Calculated properties

According to DFT-HSE06, Fe5Co2Sn (space group I4/mmm) has a cell volume per atom of 13.3 Å³/atom.
According to DFT (LDA), silicon monoselenide (SiSe) (space group #225) has a structural energy difference relative to the Cmc21 form of 239.2 meV per atom.
At the DFT (LDA) level, CrMnPd6 (space group P4/mmm) (remark: doubtful: it includes the strain energy of another functional's geometry) shows a ΔE_f of -0.04 eV/atom.
At the r2SCAN+rVV10 level, Br3Cs2I3Mo (space group #164) (biaxially strained by +2% in the (0001) plane) shows a computed electronic band gap of 0.00 eV.
According to DFT-r2SCAN, Hf2SSe5Ti (space group #156) (remark: doubtful: it includes the strain energy of another functional's geometry) has a ΔE_f of -1.51 eV/atom.
At the rev-vdW-DF2 level, CrMo2O8 (space group #164) shows a reflectance at 589 nm of 20.89 %, a refractive index at 589 nm of 2.580, an extinction coefficient κ (λ = 589 nm) of 0.479, a refractive index at 193 nm of 1.761 and an extinction coefficient κ (λ = 193 nm) of 1.247.
According to DFT-PBEsol, AgAuZnSiS4 (space group I-4) has a cell volume per atom of 20.2 Å³/atom.
According to DFT-HSE06, CdSe7Zn6 (space group #160) has a ΔE_f of -0.85 eV/atom.
According to MACE-MPA-0 (machine-learned potential), Cu3Ti2 (space group #63) has a K_0 of 123 GPa.
At the PBEsol+DMFT level, CoIn4 (space group #72) (constrained to the Mg4Co lattice) shows a computed electronic band gap of 0.00 eV.
At the DFT-PBEsol level, Ir3Co (space group I4/mmm) (-1% uniaxial strain along [001]) shows a unit-cell edge length a of 3.759 Å, a lattice parameter c of 7.442 Å, a D_calc of 20.07 g/cm^3, a mean nearest-neighbour (NN) spacing of 2.645 Å, a shortest Co–neighbor distance in the first coordination shell of 2.645 Å and a maximum first-shell bond length around cobalt of 2.658 Å.
According to WC, Y3TiN (space group Pm-3m) has a magnetic moment per atom of 0.50 μB per atom.
According to LDA+U, AuCsMnTe2 (space group #67) (120° spin spiral) has a magnetic moment per atom of 0.00 μB per atom.
According to DFT-HSE06, AlMo2N (space group #194) (remark: doubtful: it includes the strain energy of another functional's geometry) has a ΔE_f of -0.23 eV/atom.
According to DFT-PBEsol, ordered NaNbSe1.5S0.5 (space group #156) has a θ_D from the mean sound velocity of 355.8 K.
At the DFT-HSE06 level, ordered Ba0.5Sr0.5TiO3 (space group #123) (biaxially strained by -0.8% in the (001) plane) shows a computed minimum direct band gap of 3.487 eV. Experiment gives Ba0.5Sr0.5TiO3 (alloy, Pm-3m) a smallest direct gap of 3.96 eV (film, optical transmittance).
According to MACE-MPA-0 (machine-learned potential), Nb5Rh (space group C2/m) has a Hill-averaged shear modulus G_H of 50.95 GPa, a Young's modulus (Voigt–Reuss–Hill average) of 141.6 GPa, an isotropic Poisson ratio (VRH) of 0.390, a polycrystalline P-wave velocity of 5.602 km s⁻¹, a polycrystalline transverse sound velocity of 2.379 km s⁻¹ and a θ_D from the mean sound velocity of 308.8 K.
At the DFT-HSE06 level, Cs2I6InSb (space group #225) shows a computed minimum direct band gap of 0.185 eV.
According to DFT-HSE06, carborundum (SiC) (space group #156) has a computed electronic band gap of 2.63 eV. When SiC (4H, P63mc) is measured, the band gap is 3.23 eV (indirect).
According to RPA@r2SCAN, GaIr2W (space group #123) has a ΔE_f of -0.40 eV/atom.
At the r2SCAN+D3(BJ) level, 2H-tantalum(IV) selenide (under uniaxial strain of -1% in the [11-20] direction) shows a lattice parameter c of 12.99 Å, a D_calc of 8.478 g/cm^3, a mean nearest-neighbour (NN) spacing of 2.586 Å, a shortest Se–neighbor distance in the first coordination shell of 2.586 Å, a maximum first-shell bond length around selenium of 2.595 Å and a mean transverse strain ε_trans of 0.205 %. Experimentally, unstrained TaSe2 (2H, P63/mmc) has a density of 8.669 g/cm³. Experimentally, unstrained TaSe2 (P63/mmc) has a = 3.437, c = 12.8 Å (powder XRD).
According to DFT-PBEsol, GaIr2Sc (space group #225) has a DOS near E_F (about ±0.2 eV) of 0.101 states/eV per atom, a Hill-averaged shear modulus G_H of 103.0 GPa, a Young's modulus (Voigt–Reuss–Hill average) of 267.0 GPa, a C11 of 328.7 GPa, a C12 of 162.5 GPa and a C44 of 119.0 GPa.
At the DFT-r2SCAN level, NbPdSi (space group #62) (biaxially strained by +2.4% in the (010) plane) shows a cell volume per atom of 15.3 Å³/atom.
According to SCAN, Au3Ta2 (space group #139) has a DOS near E_F (about ±0.2 eV) of 0.533 states/eV per atom.
According to MACE-MPA-0 (machine-learned potential), Mg2HfPb (space group P4/mmm) has a K_0 of 63 GPa.
According to HSE06+D3, Hf2S6Se4Sn3 (space group #156) (under 3 GPa) has a computed electronic band gap of 1.29 eV.
At the DFT-HSE06 level, Na8AgAuBr6 (space group Immm) shows a computed minimum direct band gap of 1.913 eV.
At the DFT-PBEsol level, Ga4Ni (space group #152) shows a ΔE_f of -0.19 eV/atom.
According to DFT-r2SCAN, Cd4Sb2Te (space group I4/mmm) has a computed electronic band gap of 0.00 eV.
At the r2SCAN+rVV10 level, Ge2P2Sr (space group #166) (under uniaxial strain of +1.5% in the [0001] direction) shows a mean transverse strain ε_trans of -0.260 %.
According to DFT-r2SCAN, Mg4Pb (space group #164) has a frequency of the lowest Γ-point optical mode (negative values denote imaginary frequencies) of 43.46 cm⁻¹.
At the DFT-r2SCAN level, ordered Cs0.5Rb0.5O4Br0.5Cl0.5 (space group #160) shows a cell volume per atom of 18.8 Å³/atom.